DFT results

optB88-vdW gives BiAsSeTe2 (R3m, no. 160) a volume of 31.3 Å³/atom.
LDA gives a 2D form of GeSb2SeTe3 (remark: doubtful) an electron affinity of 5.12 eV.
PET-OMAD-S (machine-learned potential) gives HfTiZr2O8 (hafnium titanium zirconium oxide) (P-42m, no. 111) ([001] axis strained uniaxially by -2%) a volume of 10.6 Å³/atom.
PBE gives Cd3CoS4 (cadmium cobalt sulfide) (Amm2, no. 38) (remark: doubtful) a hole mass (harmonic mean over directions) of 1.174 m_e.
Tersoff (force field) gives ZnO (F-43m) a shear modulus (Hill average) of 47.04 GPa, a Young's modulus (Hill average) of 127.4 GPa and an energy relative to the wurtzite structure of 0.00 meV/atom. Measurements on ZnO (P63mc) find a Young's modulus of 116 GPa (ceramic, 298 K, 1.8% porosity). Measurements on ZnO (zincite, P63mc) find a shear modulus of 44.2 GPa (polycrystal, 298 K, 99% dense, ultrasonic interferometry).
LAK gives LuNbO4 (lutetium niobium oxide) (P-4m2, no. 115) a volume of 11.7 Å³/atom.
r²SCAN gives ScRe5Sn2C2 (scandium rhenium tin carbide) (I4/mmm, no. 139) (remark: doubtful: it includes the strain energy of another functional's geometry) a formation energy of 0.28 eV/atom.
PBEsol+D3(BJ) predicts that intermetallic AuZn2Sn2 (Ccc2, no. 37) has a density of states within about 0.2 eV of the Fermi level of 0.394 states/eV per atom.
r²SCAN predicts that SnSi3Ge4 (Cm, no. 8) (under biaxial strain of -1.5% in the (100) plane) has a lattice constant a of 14.98 Å, a lattice constant b of 3.940 Å, a lattice constant c of 6.847 Å, a density of 4.558 g/cm³, a mean distance to the nearest neighbour of 2.411 Å and a shortest distance from Ge to its first shell of neighbours of 2.391 Å.
PET-OMat-S (machine-learned potential) predicts that WMoN2 (tungsten molybdenum nitride) (P-3m1, no. 164) ([0001], [1-100] shear strain component = +2.25%) has an energy relative to the unstrained cell of 4.650 meV/atom and a shear stress of 6.389 GPa.
rSCAN predicts that La (Fm-3m, no. 225) (pressurized to 8 GPa) has a density of states within about 0.2 eV of the Fermi level of 1.542 states/eV per atom and a mean Fermi velocity of 5.764 10⁵ m/s.
r²SCAN predicts that HfSiO4 (Fmmm) has a volume of 23.3 Å³/atom. When HfSiO4 (I41/amd) is measured, the volume is 10.73 Å³/atom (diffraction).